zinc-blende ZnTe by QSGW => calculated lowest direct band-gap energy E_dir 2.933 eV; vs experimental value: band gap 2.26 eV
Cd1 Pb3 S2 Se2 (space group No. 160) by SevenNet-0 (machine-learned potential) => V/N 27 Å3/atom
La2Cl3I3 (space group P-6) by GGA-PBEsol (remark: doubtful) => conduction-band effective mass 1.73 m_e
Au2 Cu1 La3 Mg3 Zn3 (space group No. 44) by r²SCAN => electronic density of states near the Fermi level (within about 0.4 eV) 0.525 states/eV per atom, maximum zone-centre vibrational frequency of the computational cell 197.3 1/cm, alloy formation enthalpy from the F-43m parent compounds MgLaCuZn and MgLaAuZn 1.576 meV atom⁻¹
Te1 Zr1 (space group No. 109) by r²SCAN => softest optical mode frequency at q = 0 (negative if unstable) 105.8 1/cm
Cd3 Se2 Te2 Zn1 (space group No. 38) by HSE => calculated lowest direct band-gap energy E_dir 1.353 eV
Co2 Cu1 Ti2 (space group No. 71), fixed Ti₂Co₂Al cell by r2SCAN+rVV10 => calculated band gap 0.0 eV
K1 Rb1 S4 Sb2 (space group No. 5), (001) in-plane biaxial strain of +1.6% by r2SCAN+SOC => V/N 32 Å3/atom
Ca1 I1 N1 Sr1 (space group No. 166) by PET-OMAD-S+D3(BJ) (machine-learned potential) => ΔE_f -1.5 eV atom⁻¹
F6 Pb1 Sr1 (space group No. 148) by HSE => calculated lowest direct band-gap energy E_dir 5.185 eV
Pt5 Rh1 (space group No. 12), +3.6% [100] uniaxial strain by r²SCAN => maximum first-shell bond length around platinum 2.862 angstrom, strain averaged over the two transverse directions -1.311 %
Lu3 O1 Zr1 (space group No. 221) by DFT-LDA => V/N 19 Å3/atom